Computed values

At the LDA level, InLiP2O6 (C2) (remark: doubtful) shows a direction-averaged hole mass m_h (harmonic mean) of 3.323 mₑ.
At the LDA level, ordered GaAs0.5Sb0.5 (R3m) (on the lattice of In2AsSb) shows a mean nearest-neighbour distance of 2.637 Å and a mean Ga-site bond distance (CN = 4) of 2.696 Å.
At the PET-OMat-S (machine-learned potential) level, Hf2ZrWN4 (Cmmm) (remark: without LO-TO splitting) shows a highest phonon wavenumber at q = 0 (without LO–TO splitting) of 538 cm^-1.
At the PBE level, CaAl2Ge2 (P-3m1) shows an average volume per atom of 22 Å³ per atom. When CaAl2Ge2 (P-3m1) is measured, the volume is 21.68 Å³/atom (293 K, diffraction).
According to PBE, ZrCrN2 (P-6m2) (remark: doubtful) has a mean magnitude of the group velocity on the Fermi surface of 2.812 10⁵ m/s and a spin polarisation near the Fermi level of 41.59 %.
At the PBEsol level, Pb2ZrSnO6 (Pmm2) (+2.4% biaxial strain in the (010) plane) (remark: doubtful) shows an E(ε) − E(0) of 11.56 meV/atom.
According to PBE, wurtzite indium arsenide has a frequency of the lowest Γ-point optical mode (negative values denote imaginary frequencies) of 39.54 cm^-1.
According to MACE-MPA-0 (machine-learned potential), KNa2AuO2 (I4mm) has an average volume per atom of 19 Å³ per atom. In the lab, KNa2AuO2 (Pnnm) shows a volume of 18.71 Å³/atom (diffraction).